DFT-PBEsol gives monoclinic CdCo3O4 (Cm) (remark: not the ground state) a near-Fermi-level density of states (DOS, window half-width ≈ 0.4 eV) of 0.695 states/eV per atom, a spin polarization around the Fermi energy of -73.27 % and a largest atomic spin magnetic moment of 2.535 Bohr magnetons.
DFT-PBE gives rhombohedral RuIr3O8 (R-3) ((11-20) biaxial strain, ε∥ = +3%, ε⊥ = 0) (remark: doubtful) a near-Fermi-level density of states (DOS, window half-width ≈ 0.4 eV) of 0.646 states/eV per atom.
DFT-PBE predicts that rhombohedral Na3Fe3NiO8 (R-3m) (remark: doubtful) has a near-Fermi-level density of states (DOS, window half-width ≈ 0.4 eV) of 0.527 states/eV per atom, a spin polarization around the Fermi energy of -97.21 % and a largest atomic spin magnetic moment of 1.206 Bohr magnetons.
optB88-vdW predicts that monoclinic TaW5N6 (Pm) (+0.8% isotropic strain within the (001) plane) has a near-Fermi-level density of states (DOS, window half-width ≈ 0.4 eV) of 0.466 states/eV per atom.
DFT-r2SCAN gives monoclinic HfZr2N3 (P2/m) ((001) biaxial strain, ε∥ = +1.5%, ε⊥ = 0) a near-Fermi-level density of states (DOS, window half-width ≈ 0.4 eV) of 0.320 states/eV per atom, an elastic strain energy of 10.03 meV per atom and a direction-averaged in-plane stress σip (positive for tension) of 8.647 GPa.
DFT-r2SCAN gives monoclinic HfW2N3 (P2/m) a near-Fermi-level density of states (DOS, window half-width ≈ 0.4 eV) of 0.518 states/eV per atom.
DFT-PBEsol predicts that C14 Laves phase TiFe2 (P63/mmc) has a near-Fermi-level density of states (DOS, window half-width ≈ 0.4 eV) of 1.301 states/eV per atom, a spin polarization around the Fermi energy of -10.07 % and a largest atomic spin magnetic moment of 0.877 Bohr magnetons. In experiments on it, the ordered moment is 1.4 μB (for Fe, the largest, on the 6h site, at 4 K).
DFT-r2SCAN predicts that Mo3AlC2 (P63/mmc) (+2.4% biaxial strain in the (0001) plane, other dimensions held) has a near-Fermi-level density of states (DOS, window half-width ≈ 0.4 eV) of 0.722 states/eV per atom, an elastic strain energy of 22.11 meV per atom and a direction-averaged in-plane stress σip (positive for tension) of 10.99 GPa.
RPBE predicts that YScV2Si4S4 (I4mm) (+0.8% biaxial strain in the (001) plane) has a near-Fermi-level density of states (DOS, window half-width ≈ 0.4 eV) of 0.459 states/eV per atom.
DFT-PBEsol gives hexagonal ScMn6Sn3Si3 (P-6m2) (+1.2% isotropic strain within the (0001) plane) a near-Fermi-level density of states (DOS, window half-width ≈ 0.4 eV) of 0.596 states/eV per atom, a spin polarization around the Fermi energy of 6.39 %, a largest atomic spin magnetic moment of 2.072 Bohr magnetons, an elastic strain energy of 3.564 meV per atom and a direction-averaged in-plane stress σip (positive for tension) of 3.402 GPa.
DFT (LDA) gives trigonal Nb3CN2 (P-3m1) a near-Fermi-level density of states (DOS, window half-width ≈ 0.4 eV) of 0.429 states/eV per atom.
DFT (LDA) predicts that ZrMn4Al8 (I4/mmm) has a near-Fermi-level density of states (DOS, window half-width ≈ 0.4 eV) of 0.724 states/eV per atom.
DFT-PBE gives trigonal Hf6CN5 (P-3m1) a near-Fermi-level density of states (DOS, window half-width ≈ 0.4 eV) of 0.280 states/eV per atom.
r2SCAN+rVV10 predicts that orthorhombic Fe2CoNi (Pmm2) (under +3.6% shear between [001] and [010]) has a near-Fermi-level density of states (DOS, window half-width ≈ 0.4 eV) of 0.785 states/eV per atom, a spin polarization around the Fermi energy of -67.09 % and a largest atomic spin magnetic moment of 2.817 Bohr magnetons.
r2SCAN+rVV10 predicts that orthorhombic CuSn2Zn3O6 (Pmm2) (6 GPa) has a near-Fermi-level density of states (DOS, window half-width ≈ 0.4 eV) of 0.157 states/eV per atom.
DFT-PBE gives TiNbAl2 (P3m1) a near-Fermi-level density of states (DOS, window half-width ≈ 0.4 eV) of 0.860 states/eV per atom.